## rhombohedral MgCdZn₅Se₇ in R3m
DFT-LDA results
volume: 22.9 Å³ per atom

## trigonal SrMg₂AsBi in P3m1
r²SCAN results
volume: 28.4 Å³ per atom

## hexagonal InGaO₃
GGA-PBEsol results
volume: 11.6 Å³ per atom
measured: volume 11.42 Å³/atom (diffraction)

## tetragonal BaSrSn in P4/nmm
MS0 results
volume: 42.8 Å³ per atom

## tetragonal RbScF₂BrCl in I4/mmm
GGA-PBEsol results
volume: 23.8 Å³ per atom

## orthorhombic TaAl in Cmcm
r²SCAN results
volume: 16.5 Å³ per atom

## TaZrCN in Pmm2
r²SCAN-L results
volume: 11.7 Å³ per atom

## orthorhombic GeSi₂ in Imma, -1% uniaxial strain parallel to [010]
DFT-LDA results
volume: 20.4 Å³ per atom

## rhombohedral Ca₂Ag₃Au in R3̄m
GGA-PBEsol results
volume: 21.0 Å³ per atom

## monoclinic C₂F₆S in P2₁/m, external pressure of 4 GPa
PBEsol+D3(BJ) results
volume: 11.3 Å³ per atom

## monoclinic TaCoRh in C2/m, (001) in-plane biaxial strain of -1.5%
optB86b-vdW results
volume: 13.6 Å³ per atom

## MgZn5 in P-62m
r²SCAN results
remark: doubtful
volume: 15.9 Å³ per atom